Task: estimate the PBE result for ordered Sn₀.₂₅Ge₀.₇₅O₂ in Cmmm, orthorhombic (uniaxial strain ε = -4.5% along [001]) (remark: without LO-TO splitting).
Answer: highest optical phonon frequency at Γ 782 1/cm

Q: What does Stillinger-Weber (force field) give for CdHgZnS3 in Imm2?
A: The V/N is 23 A^3/atom.

Task: estimate the PBEsol result for In6AlP3Sb4 in Cm (at 0.5 GPa).
Answer: V/N 29 A^3/atom

Q: What does LDA give for Li₃Cd in Fm3̄m, cubic?
A: The K0 is 28 GPa.

Q: What does PBEsol give for Ga₃AsBi₂ in Imm2, orthorhombic (in the Ga₃AsSb₂ lattice)?
A: The mean nearest-neighbor separation is 2.498 angstrom and the mean Bi-site bond distance (CN = 4) is 2.663 angstrom.

Q: What does PBE give for AgCuAl₂ in P4mm, tetragonal (uniaxial strain ε = -1.5% along [100])?
A: The DOS within ~0.2 eV of EF is 0.367 states/eV per atom.

Q: What does PBE give for Ba₂SbTaO₆ in P4/mmm, tetragonal?
A: The ΔHf is -2.4 eV/atom.

Q: What does PBE give for zinc-blende BP in F-43m (remark: without LO-TO splitting)?
A: The highest optical phonon frequency at Γ is 799 1/cm.
As measured, BP (F-43m) has a highest zone-centre phonon of 794 cm⁻¹ (zinc blende, 300 K, Raman scattering).

Q: What does PBEsol give for Cu₃In₅Sn₃Sb in Amm2, orthorhombic?
A: The V/N is 23 A^3/atom.

Q: What does PBEsol give for TiCo₂Be in Fm3̄m, cubic (+2.25% (110) biaxial strain)?
A: The density is 6.732 g/cm^3, the mean nearest-neighbor separation is 2.376 angstrom, the shortest Co–neighbor distance in the first coordination shell is 2.373 angstrom, the largest Co–ligand distance in the first coordination shell is 2.448 angstrom and the relative change in the (110) interplanar spacing is -1.689 %.

Q: What does PBE give for NaMgSb in P4/nmm, tetragonal (-2.4% (001) biaxial strain)?
A: The lowest zone-centre optic mode frequency (negative when imaginary) is 73.24 1/cm.

Q: What does PET-OMat-S (machine-learned potential) give for Ta3Ga2 in P4/mbm?
A: The V/N is 17 A^3/atom.